Crystal  Space group  Case  Method  Remark  Result  lab value
monoclinic CoZrScGe₂  C2/m  neutral native Zr interstitial, 30-atom simulation cell, with respect to the elemental phases  PET-OMat-S (machine-learned potential)  -  E_form 3.73 eV  -
rhombohedral CoFeLa₂O₆  R3̄  (112̄0)-oriented surface, thickness t = 10.9 Å  hybrid DFT (HSE06)  -  magnetic moment 0.60 μB per atom  -
hexagonal Cu₂ScMg  P6₃/mmc  (101̄0)-oriented surface, thickness t = 11.4 Å  hybrid DFT (HSE06)  doubtful: it includes the strain energy of another functional's geometry  surface energy σ 1.59 J m⁻²  -
orthorhombic Zn₂Ir₃Fe  Cmmm  (010)-oriented surface, thickness t = 19.0 Å  DFT (PBEsol)  -  work function 5.18 eV  -
trigonal AlSiO₃  P3̄1m  -  Hartree-Fock  -  mean atomic volume 10.6 Å³/atom  -
tetragonal Zn₄Au₃Ba₂Ge  P4̄m2  -  HSEsol  -  average DOS within approximately ±0.4 eV of the Fermi level 0.368 states/eV per atom  -
monoclinic ZnRb₂AsH  P2₁/m  Ga incorporated on the Zn sublattice, 1 of 6 replaced  DFT (PBEsol)  -  calculated energy separation between the highest filled and lowest empty states 0.351 eV  -
rhombohedral GaHgSbTe  R3m  (112̄0)-oriented surface, thickness t = 8.9 Å  MS0  doubtful: it includes the strain energy of another functional's geometry  surface energy σ 0.32 J m⁻²  -
orthorhombic Ni₃Pd₃Co  Imm2  (110)-oriented surface, thickness t = 10.6 Å  DFT (r2SCAN)  -  work function 4.84 eV  -
tetragonal Sn₃InAg₁₂  P4/mmm  neutral Sn-site vacancy (site 2 of 2), 32-atom simulation cell, with respect to the elemental phases  DFT (LDA)  doubtful: it includes the strain energy of another functional's geometry  E_form 1.26 eV  -
monoclinic zirconium tritelluride (ZrTe₃)  P2₁/m  S incorporated on the Te sublattice (site 1 of 3), 1 of 24 replaced  HSE06+D3(BJ)  -  substitutional energy -0.69 eV  -
monoclinic Pb₅Mg₂S₇  C2/m  neutral S-site vacancy (site 3 of 4), 42-atom simulation cell, with respect to the elemental phases  vdW-DF-cx  doubtful: it includes the strain energy of another functional's geometry  E_form 2.27 eV  -
cubic Ir₇Mn₄Ge₆  Im3̄m  -  DFT (r2SCAN)  not the ground state  average DOS within approximately ±0.4 eV of the Fermi level 0.417 states/eV per atom; spin polarization ratio near the Fermi energy 24.38 %; largest local magnetic moment (spin contribution) 4.261 μB  ordered moment 4.11 μB (for Mn, 10 K, neutron powder diffraction)
Sr2PtZn3Ga4  P-4m2  neutral Zn vacancy (4-fold site), 30-atom cell, from the pure elements  PET-OMat-S (machine-learned potential)  -  E_form 0.43 eV  -
cubic GaPtBa  P2₁3  neutral native Ba interstitial, 24-atom simulation cell, with respect to the elemental phases  BEEF-vdW  doubtful: it includes the strain energy of another functional's geometry  E_form 2.40 eV  -
tetragonal ZnMnHg₄Mg₂Te₈  I4̄2m  -  hybrid DFT (HSE06)  -  magnetic moment 0.31 μB per atom  -
cubic hafnium dodecaboride (HfB₁₂)  Fm3̄m  (001)-oriented surface, thickness t = 7.3 Å  TM  -  surface energy σ 4.18 J m⁻²  -
rhombohedral ordered Cd₀.₃₇₅Zn₀.₆₂₅Se₀.₅Te₀.₅  R3m  As incorporated on the Se sublattice (site 4 of 4), 1 of 12 replaced  DFT (LDA)  doubtful: it includes the strain energy of another functional's geometry  substitutional energy 1.43 eV  -
CdSnCl6  R-3  (11-20) surface, 9.4 Å film  optB86b-vdW  -  calculated bandgap energy 1.30 eV  -
trigonal Na₆OTe₂  P3̄m1  neutral native Te interstitial, 27 atoms per supercell  TASK  -  calculated width of the largest electronic gap close to E_F 2.982 eV; calculated energy separation between the highest filled and lowest empty states 2.982 eV  -
tetragonal Ca₈Sb₅Te  I4̄  neutral Sb-site vacancy (site 2 of 2), 28 atoms per supercell  r²SCAN+SOC  doubtful: the average over energy may be far from the value at the Fermi level itself, and can even change the other way  average DOS within approximately ±0.4 eV of the Fermi level 0.104 states/eV per atom  -
rhombohedral iridium trifluoride (IrF₃)  R3̄c  (101̄0)-oriented surface, thickness t = 5.7 Å  HSEsol  -  ionisation energy 7.11 eV  -
rhombohedral LaNa₂O₆I  R3̄  Cl incorporated on the O sublattice, 1 of 18 replaced  SevenNet-l3i5 (machine-learned potential)  -  substitutional energy 0.78 eV  -
monoclinic MgH₄O₂Br₂  C2/m  neutral Ar interstitial, 27-atom simulation cell, with respect to the elemental phases  DFT (PBEsol)  -  E_form 0.77 eV  -